Calculated properties

crystal & space group & system & functional & result & measured \\
\hline
MgRuPdIn & No. 216 & - & TASK & D(E) averaged from about 0.2 eV below to about 0.2 eV above E$_F$ 0.376 states/eV per atom; avg. Fermi velocity v$_F$ 6.305 10⁵ m/s & - \\
Y$_3$Au$_2$ & No. 65 & - & PET-OMAD-S (machine-learned potential) & E$_f$ -0.67 eV atom⁻¹ & - \\
MoIr$_3$ & No. 194 & +1.5% biaxial strain in the (0001) plane & PET-OMat-S (machine-learned potential) & strain energy per atom 11.17 meV/atom; mean biaxial stress (tension positive) 8.512 GPa & - \\
ZnIr2Sn2 & C2/m & - & r²SCAN & unit-cell edge length a 7.553 Å; b 4.364 Å; lattice constant c 5.486 Å; ρ 12.62 g/cm3; mean distance to the closest neighbouring atom 2.682 Å; avg. distance from Zn to its 6 NNs 2.680 Å & - \\
Ca$_3$Hf$_2$ZrN$_6$ & No. 12 & - & DD-RSH-CAM+SOC & calculated bandgap 1.57 eV & - \\
K$_6$OTe$_2$ & No. 225 & - & r²SCAN+D3(BJ)-ATM & E$_f$ -1.23 eV atom⁻¹ & - \\
Mg$_4$Ta$_2$O$_9$ & No. 176 & - & r²SCAN & E$_f$ -3.02 eV atom⁻¹ & - \\
Mg$_3$Pt$_2$Ag & No. 123 & - & GGA-PBEsol & E$_f$ -0.63 eV atom⁻¹ & - \\
LiO & C2/m & at 3 GPa & PET-MAD-S 1.6 (machine-learned potential) & V/N 8.4 Å^3/atom & LiO (P63/mmc) at ambient pressure: volume = 8.37 Å³/atom (diffraction) \\
Zr$_6$CdGa & No. 200 & - & SevenNet-l3i5 (machine-learned potential) & G$_H$ 21.87 GPa; VRH-averaged elastic modulus E 60.54 GPa; elastic tensor component C$_{11}$ 137.2 GPa; elastic tensor component C$_{12}$ 61.56 GPa; elastic tensor component C$_{44}$ 14.90 GPa; Poisson's ratio ν$_H$ in the Hill approximation 0.384 & - \\
ordered Mg$_2$Zn$_{0.5}$Hg$_{1.5}$La & No. 38 & - & GGA-PBEsol & V/N 24.1 Å^3/atom & - \\
GeSi$_6$C & No. 160 & +1.6% uniaxial strain along [1-100] & BEEF-vdW & D(E) averaged from about 0.2 eV below to about 0.2 eV above E$_F$ 0.042 states/eV per atom; strain energy per atom 2.213 meV/atom; σ$_{uniaxial}$ (tensile > 0) 2.436 GPa & - \\